| Crystal | Symmetry | System | Method | Remark | Result | experiment |
|---|---|---|---|---|---|---|
| Mg₂HgZn₂Te₅ | I4̄m2, no. 119 | - | MN15 | - | calculated E_gap 2.70 eV | - |
| BaRhO₆I | P312, no. 149 | at 5 GPa | r2SCAN+rVV10 | - | cell volume per atom 14.4 Å³ per atom | - |
| Ti₂CoAg | I4/mmm, no. 139 | - | r2SCAN | doubtful | calculated E_gap 0.00 eV | - |
| FeB | I4₁/amd, no. 141 | at 10 GPa | r2SCAN | - | N(E) within ~0.2 eV of E_F 0.473 states/eV per atom; near-E_F spin polarization -17.52 %; highest spin magnetic moment among all atomic sites 2.121 Bohr magnetons | FeB (Pnma) at ambient pressure: ordered moment = 1.1 μB (for Fe, 4 K, magnetisation) |
| In₂GaBN₄ | I4̄2m, no. 121 | - | PET-OMAD-S (machine-learned potential) | - | K_0 180 GPa | - |
| In5Al3As5Sb3 | R3m | on the lattice of In5Ga3As5Sb3 | PBEsol | - | calculated E_gap 0.00 eV | - |
| Co2AuCu2In | P3m1 | - | PET-OMat-S (machine-learned potential) | - | formation enthalpy 0.18 eV atom⁻¹ | - |
| RbHgTlCl₆ | P312, no. 149 | - | PBEsol | - | formation enthalpy -1.00 eV atom⁻¹ | - |
| TiSi₃VC₅ | P3m1, no. 156 | - | MACE-MPA-0 (machine-learned potential) | - | cell volume per atom 11.2 Å³ per atom | - |
| TaRhCu₄ | F4̄3m, no. 216 | - | r2SCAN | - | N(E) within ~0.2 eV of E_F 0.287 states/eV per atom; Voigt–Reuss–Hill shear modulus 88.37 GPa; VRH Young's modulus 233.4 GPa; c11 354.6 GPa; c12 147.6 GPa; c44 79.50 GPa | - |
| Mg₆MnAs₂ | P6̄2m, no. 189 | P-62m order with 50% unlike pairs | r2SCAN | - | cell volume per atom 20.1 Å³ per atom | - |
| PtIn₂ | I4/mcm, no. 140 | on the lattice of RhIn2 | LDA (VWN)+SOC | - | N(E) within ~0.4 eV of E_F 0.441 states/eV per atom | - |
| CdGeI₄ | C2/m, no. 12 | - | LDA | - | calculated E_gap 1.75 eV | - |
| InAlSe₃ | Cmc2₁, no. 36 | +3% biaxial strain in the (010) plane | vdW-DF-cx | - | calculated direct gap E_g,dir 0.937 eV | - |
| AuPd₄In | Cmmm, no. 65 | - | r2SCAN+rVV10 | - | N(E) within ~0.2 eV of E_F 0.372 states/eV per atom | - |
| L12 HfIr₃ | - | at 2 GPa | r2SCAN | - | cell parameter a 3.933 angstrom; volumetric mass density 20.61 g/cc; average nearest-neighbor distance ⟨d_NN⟩ 2.781 angstrom; average nearest-neighbor distance at the 12-coordinate Hf site 2.781 angstrom | HfIr3 (Pm-3m) at ambient pressure: a = 3.933 Å |
| La₄NbAs₂Te | P2/m, no. 10 | - | PBEsol | - | Debye temperature Θ_D from the average sound velocity 211.6 K | - |
| Pb₃Sn₂CdTe₆ | C2/m, no. 12 | - | PBEsol | doubtful: it includes the strain energy of another functional's geometry | formation enthalpy -0.34 eV atom⁻¹ | - |
| W₃Ni₄ | I4/mmm, no. 139 | - | PET-OMat-S (machine-learned potential) | - | c11 258.6 GPa; c12 274.9 GPa; c13 178.9 GPa; c33 418.4 GPa; c44 12.07 GPa | - |
| Cs₄KCuO₂Te | P4/mmm, no. 123 | on the lattice of Cs4KCuO2Se | DD-r2SCANH | - | calculated direct gap E_g,dir 3.053 eV | - |
| Ag4Au4Al | Cm | -1% biaxial strain in the (001) plane | r2SCAN | - | N(E) within ~0.2 eV of E_F 0.274 states/eV per atom; elastic strain energy 0.958 meV per atom; mean in-plane normal stress in the tension-positive convention -0.795 GPa | - |
| TiPt₂Al | P4/mmm, no. 123 | -1% biaxial strain in the (001) plane | PBEsol | - | frequency of the lowest Γ-point optical mode (negative values denote imaginary frequencies) 79.40 cm-1 | - |
| Rh₃Sn₄ | R3̄m, no. 166 | - | LDA | - | N(E) within ~0.2 eV of E_F 0.788 states/eV per atom | - |
| Pt₅Cd | Cmmm, no. 65 | - | r2SCAN | - | cell volume per atom 15.9 Å³ per atom | - |